Calculated properties

Q: What does GGA-PBEsol give for cubic AlSb (-1% biaxial strain in the (111) plane)?
A: The energy relative to the unstrained cell is 2.274 meV/atom and the mean in-plane stress, positive in tension is -1.192 GPa.

As measured, CoPt (P4/mmm) has an ordered moment of 1.7 μB (for Co, on a powder).
Q: What does GGA-PBEsol give for L10 CoPt (-2.4% uniaxial strain along [110])?
A: The density of states within about 0.2 eV of the Fermi level is 1.064 states/eV per atom, the mean Fermi velocity is 4.047 10⁵ m/s, the spin polarisation near the Fermi level is -60.46 %, the largest spin moment on one atom is 1.857 μB, the energy relative to the unstrained cell is 5.377 meV/atom and the uniaxial stress, positive in tension is -5.455 GPa.

Q: What does GGA-PBEsol give for rhombohedral YSc<sub>2</sub>In<sub>2</sub>N<sub>5</sub> [#166] (-0.75% biaxial strain in the (0001) plane) (remark: without LO-TO splitting)?
A: The highest zone-center phonon is 607 cm-1.

Task: estimate the HSE06 result for MgTi2C [P63/mmc].
Answer: calculated band gap 0.00 eV

Q: What does HSE06 give for trigonal Hf<sub>3</sub>Ti<sub>2</sub>SSe<sub>9</sub> [#156]?
A: The calculated smallest direct gap is 0.814 eV.

Q: What does GGA-PBEsol give for Ti2ZrZn [P4mm]?
A: The formation energy is -0.11 eV/atom.

Q: What does HSE06 give for rhombohedral Ru<sub>2</sub>AlCu [#166]?
A: The volume is 13.3 Å³/atom.

Task: estimate the PET-OMat-S (machine-learned potential) result for monoclinic ZrTiTa<sub>4</sub>Mo<sub>6</sub> [#12].
Answer: shear modulus (Hill average) 39.61 GPa, Young's modulus (Hill average) 111.3 GPa, Poisson's ratio (Hill average) 0.406, longitudinal speed of sound in a polycrystal 4.607 km/s, transverse speed of sound in a polycrystal 1.836 km/s and elastic Debye temperature 241.1 K

Q: What does HSE03 give for orthorhombic Ta<sub>2</sub>NbCo<sub>6</sub>Ga<sub>3</sub> [#71] (remark: doubtful: it includes the strain energy of another functional's geometry)?
A: The energy of mixing from TaCo2Ga and NbCo2Ga in the Fm-3m structure is 0.528 meV/atom.

Q: What does HSEsol give for rhombohedral Al<sub>5</sub>AsSb<sub>4</sub> [#160] (at 1.5 GPa)?
A: The calculated band gap is 1.20 eV.

Task: estimate the GGA-PBEsol result for Zr6WPt [I4/mmm].
Answer: volume 20.0 Å³/atom

Task: estimate the rVV10 result for monoclinic ZnCdN<sub>4</sub>F<sub>4</sub> [#12] (remark: doubtful: the cell isn't fully relaxed).
Answer: formation energy -1.37 eV/atom

Q: What does PET-OMat-S (machine-learned potential) give for tetragonal Cs<sub>2</sub>AuCdI [#129]?
A: The volume is 49.5 Å³/atom.

Q: What does GGA-PBEsol give for TaVAsP [Imm2]?
A: The lowest optical phonon at the zone centre (negative if imaginary) is 138.3 cm⁻¹.

Task: estimate the PBEsol+DMFT result for rhombohedral VGaF<sub>6</sub> [#148].
Answer: largest lasting moment of a d shell in the paramagnet 1.968 μB and largest instantaneous moment of a d shell 2.082 μB

Q: What does PBEsol+DMFT give for orthorhombic ScRhCuSi<sub>2</sub> [#22]?
A: The calculated band gap is 0.00 eV.

Q: What does LDA give for Sr5CaAg4Zn2 [C2/m]?
A: The formation energy is -0.19 eV/atom.

Task: estimate the HISS result for rhombohedral Cu<sub>3</sub>In<sub>4</sub> [#166].
Answer: calculated band gap 0.00 eV

Task: estimate the optB88-vdW result for V2NP [P63/mmc].
Answer: density of states within about 0.2 eV of the Fermi level 0.714 states/eV per atom

Experimentally, unstrained CdSnO3 (ilmenite, R-3) has a band gap of 3.07 eV.
Q: What does LDA give for ilmenite CdSnO3 [R-3] (-2.4% biaxial strain in the (10-10) plane)?
A: The calculated band gap is 1.18 eV.

Task: estimate the GGA-PBEsol result for tetragonal Ni<sub>2</sub>CuGa [#139].
Answer: elastic Debye temperature 427.7 K

Q: What does rSCAN give for rhombohedral VAl [#166]?
A: The density of states within about 0.2 eV of the Fermi level is 0.836 states/eV per atom and the mean Fermi velocity is 3.312 10⁵ m/s.

Task: estimate the MACE-MPA-0 (machine-learned potential) result for triclinic Cd<sub>2</sub>Si<sub>3</sub>GeO<sub>10</sub> [#2].
Answer: formation energy -2.27 eV/atom

Task: estimate the GGA-PBEsol result for monoclinic Zr<sub>3</sub>Ti<sub>6</sub>CN<sub>2</sub> [#12].
Answer: volume 14.9 Å³/atom